Simulation summary

sinoite (Si2N2O), uniaxial strain ∥ [100]: -2% by PBE → lattice constant a 8.786 Å, lattice constant b 5.582 Å, lattice constant c 4.907 Å, density 2.765 g/cm³, mean distance to the nearest neighbour 1.671 Å, shortest distance from Si to its first shell of neighbours 1.630 Å; vs measured: Si2N2O (Cmc21): a = 8.871, b = 5.491, c = 4.85 Å (diffraction, on the paper's own axes); unstrained Si2N2O (Cmc21): density 2.8 g/cm³ (theoretical (fully dense) density)
PtRu5 (No. 47) by PET-OMat-S (machine-learned potential) → lowest optical phonon at the zone centre (negative if imaginary) 103.2 cm⁻¹
VCl2I2 (No. 65) by r²SCAN+D3(BJ) → density 4.326 g/cm³, mean distance to the nearest neighbour 2.430 Å, lattice constant a 7.970 Å, lattice constant b 9.214 Å, lattice constant c 3.927 Å, mean distance from the V site to its 2 nearest neighbours 2.209 Å
SiO2 (No. 5) by PBE → mean electron mass 1.76 m_e; vs measured: SiO2 (amorphous): electron mass 0.5 m_e (film, tunnelling effective mass, thermally grown thin oxide, Fowler-Nordheim tunnelling)
ScV2N2Br (No. 187), uniaxial strain ∥ [1-100]: +1.5% by PET-OMat-S (machine-learned potential) → volume 13.4 Å³/atom
Zr2SSe2Te, 2D slab, biaxial in-plane strain ε = -1% by WC (remark: doubtful) → density of states within about 0.2 eV of the Fermi level 0.148 states/eV per atom
Ga8Te2Se5S (No. 156), uniaxial strain ∥ [11-20]: -1% by PBE+D3(BJ) → mean electron mass 0.12 m_e
cubic SrTiO3 (No. 221), (001)-plane biaxial strain: +3%, cell clamped out of plane by PBEsol (remark: without LO-TO splitting) → top optical phonon 499 cm-1; vs measured: unstrained SrTiO3 (cubic perovskite, Pm-3m): highest zone-centre phonon 546 cm⁻¹ (earlier experimental reports)
15R-SiC by r²SCAN → density of states within about 0.2 eV of the Fermi level 0.106 states/eV per atom
Bi (P4/nmm) by LDA (remark: doubtful) → density of states within about 0.2 eV of the Fermi level 0.553 states/eV per atom, mean Fermi velocity 13.90 10⁵ m/s
AlN by MACE-MPA-0 (machine-learned potential) → bulk modulus 176 GPa; vs measured: bulk modulus 210 GPa (wurtzite, derived from measured elastic constants)
PbGeBiAs (No. 160) by r²SCAN → theoretical band gap 0.00 eV
SiGe (No. 6) by PBEsol (remark: without LO-TO splitting) → top optical phonon 474 cm-1; vs measured: Si0.5Ge0.5 (diamond-type random alloy, Fd-3m): highest zone-centre phonon 490 cm⁻¹ (film, 300 K, Raman scattering)
LiCo2GaO4 (No. 12) by PBEsol → volume 9.4 Å³/atom
hexagonal ZnSe, biaxial ε_∥ = -1%, (0001) plane by PBE → volume 23.3 Å³/atom; vs measured: unstrained ZnSe (P63mc): volume 22.39 Å³/atom (diffraction)
PbSi3 (No. 164) by PBEsol → density 4.999 g/cm³, mean distance to the nearest neighbour 2.430 Å, lattice constant a 4.057 Å, lattice constant c 13.58 Å, mean distance from the Pb site to its 4 nearest neighbours 2.603 Å
Hf3Ti5N8 (No. 99) by LDA (VWN) (remark: doubtful: it includes the strain energy of another functional's geometry) → energy relative to the Pmmm order -4.455 meV/atom
rock-salt YN (No. 225), uniaxial strain ∥ [110]: +0.8% by PBE → lowest optical phonon at the zone centre (negative if imaginary) 157.2 cm⁻¹
HgMgS2 (No. 156), uniaxial strain ∥ [0001]: -1% by r²SCAN → theoretical band gap 1.19 eV
Na4Sb3Br3 (No. 8) by PBEsol → density 3.471 g/cm³, mean distance to the nearest neighbour 2.810 Å, lattice constant a 6.977 Å, lattice constant b 7.430 Å, lattice constant c 13.15 Å, β of the conventional cell 101.9 °
BaSrZr2O6 (No. 38) by LDA → mean electron mass 0.56 m_e
IrCo2Ni (No. 47) by PBE (remark: not the ground state) → density of states within about 0.2 eV of the Fermi level 1.560 states/eV per atom, mean Fermi velocity 2.365 10⁵ m/s, spin polarisation near the Fermi level -27.11 %, largest spin moment on one atom 1.550 μB
CuInC2O6 (R-3), at 1.5 GPa by PBEsol → volume 10.2 Å³/atom
In8PAs7 (No. 121), (110)-plane biaxial strain: +1.5%, cell clamped out of plane by PBEsol → energy relative to the unstrained cell 4.660 meV/atom, mean in-plane stress, positive in tension 1.883 GPa
MnFe5Se6 (No. 164), biaxial ε_∥ = +2.4%, (0001) plane by LDA → net moment 0.49 μB/atom
In2Ga2AlSb5 (No. 160) by MACE-MPA-0+D3(BJ) (machine-learned potential) → shear modulus (Hill average) 21.27 GPa, Young's modulus (Hill average) 55.89 GPa, elastic constant C11 84.33 GPa, elastic constant C12 34.37 GPa, elastic constant C13 29.62 GPa, elastic constant C33 95.21 GPa
TaWNi3Cu (No. 160) by MACE-MPA-0 (machine-learned potential) → volume 12.7 Å³/atom
CdHg4Te5 (No. 44) by Stillinger-Weber (force field) (remark: without LO-TO splitting) → top optical phonon 192 cm-1; vs measured: Hg0.8Cd0.2Te (alloy, F-43m): highest zone-centre phonon 153.7 cm⁻¹ (film, 30 K, far-infrared reflectivity)
Hf3NbO8 (No. 115) by optB88-vdW (remark: doubtful) → density of states within about 0.4 eV of the Fermi level 0.260 states/eV per atom
Al4SbPAs2 (No. 6), uniaxial strain ∥ [001]: -0.75% by PET-MAD-S 1.6 (machine-learned potential) → lowest optical phonon at the zone centre (negative if imaginary) 59.08 cm⁻¹
BaSrBi6 (No. 123), uniaxial strain ∥ [100]: -1% by PBE (remark: doubtful) → density of states within about 0.2 eV of the Fermi level 0.550 states/eV per atom, energy relative to the unstrained cell 0.027 meV/atom
alpha-Ga by PBE → longest distance from Ga to its first shell of neighbours 2.835 Å